First-principles data

- Ru3Pt2Ag (space group Cm), (010) surface, 4.1 Å film: DFT (PBEsol) theoretical bandgap energy 0.00 eV
- ThOI2 (space group R3m), two-dimensional (2D) nanosheet, 2 layers: HSE12 theoretical bandgap energy 2.80 eV
- Ag2B2SSe3 (space group C2): vdW-DF-cx theoretical bandgap energy 1.87 eV
- PoHgSe2 (space group C2/m), two-dimensional (2D) nanosheet, 3 layers: HSEsol theoretical bandgap energy 1.09 eV
- lead monotelluride(11-20) (space group P63/mmc), 9.0 Å film: HSE06 hybrid DFT theoretical bandgap energy 1.10 eV; vs experiment: bulk PbTe (phase not stated): band gap = 0.3 eV (298 K, from conductivity slope or optical absorption edge, not stated which)
- MgLaIr2Ge2(10-10) (space group P-3m1), 15.0 Å film: DFT (PBEsol) theoretical bandgap energy 0.00 eV
- BaBePH (space group P3m1), (11-20) surface, 9.9 Å film: r2SCAN meta-GGA theoretical bandgap energy 1.62 eV
- Rb2InBiBr4Cl2 (space group P1): HSE06 hybrid DFT theoretical bandgap energy 2.34 eV
- WReS4 (space group Pmmn), two-dimensional (2D) nanosheet, 3 layers: vdW-DF3-opt2 theoretical bandgap energy 0.00 eV
- Rb2Ni3S4(110) (space group Fmmm), 10.0 Å film: DFT (PBEsol) theoretical bandgap energy 0.00 eV
- MgCdB4 (space group Pmmm): HSE06 hybrid DFT theoretical bandgap energy 0.00 eV
- La6AgGa (space group I4/mmm): HSEsol theoretical bandgap energy 0.00 eV
- Mg2TeSe (space group P4/mmm): HSE06 hybrid DFT theoretical bandgap energy 1.42 eV
- Ge2Sb2Se5 (space group Cm): HSE06 hybrid DFT theoretical bandgap energy 0.21 eV
- GaAl2N3 (space group I-4m2): AM05 theoretical bandgap energy 3.15 eV; vs experiment: GaAl2N3 (alloy, P63mc): band gap = 4.87 eV (film, optical transmittance and reflectance)
- Ca4Zn3In(100) (space group I4/mmm), 5.2 Å film: HSE06 hybrid DFT theoretical bandgap energy 0.00 eV
- ZrTiCu(100) (space group P4/nmm), 4.6 Å film: HISS theoretical bandgap energy 0.00 eV
- HgZnS2, film with its surfaces parallel to the (11-20) planes, about 8 Å thick (on the ordered crystal's own axes), with Se for the outermost S: HSE06 hybrid DFT theoretical bandgap energy 2.38 eV
- Y2Hf2Ir3(10-11) (space group R-3m), 7.8 Å film: HISS theoretical bandgap energy 0.00 eV
- AuSnBi2 (space group Pmmn), (100) surface, 7.8 Å film: optB88-vdW theoretical bandgap energy 0.00 eV
- Mg2Y2Cu(110) (space group Ibam), 11.5 Å film: HSE06 hybrid DFT theoretical bandgap energy 0.00 eV
- Mg3ZnAl3Ge2 (space group P-62m), (10-10) surface, 5.8 Å film: HSE06 hybrid DFT theoretical bandgap energy 0.00 eV
- VPd5Au2(100) (space group I4/mmm), 9.8 Å film: HSE06 hybrid DFT theoretical bandgap energy 0.00 eV
- MgGaAs(100) (space group C2), 14.8 Å film: r2SCAN meta-GGA theoretical bandgap energy 0.24 eV
- NbSn2S6 (space group C2/m), two-dimensional (2D) nanosheet, 1 layer: HSE06+D3(BJ) theoretical bandgap energy 0.00 eV
- Hf4Zr2CN5(010) (space group C2/m), 4.8 Å film: SOGGA theoretical bandgap energy 0.00 eV
- Co3Zn (space group P-6m2): HSE12s theoretical bandgap energy 0.00 eV
- InGa2B2Sb5(11-20) (space group R3m), 8.2 Å film: optPBE-vdW theoretical bandgap energy 0.29 eV
- PtZn3(100) (space group I4/mmm), 5.7 Å film: HSE06 hybrid DFT theoretical bandgap energy 0.00 eV
- InAl4P2As3(010) (space group Cm), 8.0 Å film: SCAN+rVV10 theoretical bandgap energy 1.56 eV
- HfTi2VO8, (001) film, about 10 Å thick (on the ordered crystal's own axes), with S for the outermost O: HSE06 hybrid DFT theoretical bandgap energy 0.00 eV
- MgCdSTe (space group R3m), (11-20) surface, 10.8 Å film: HISS+SOC theoretical bandgap energy 2.42 eV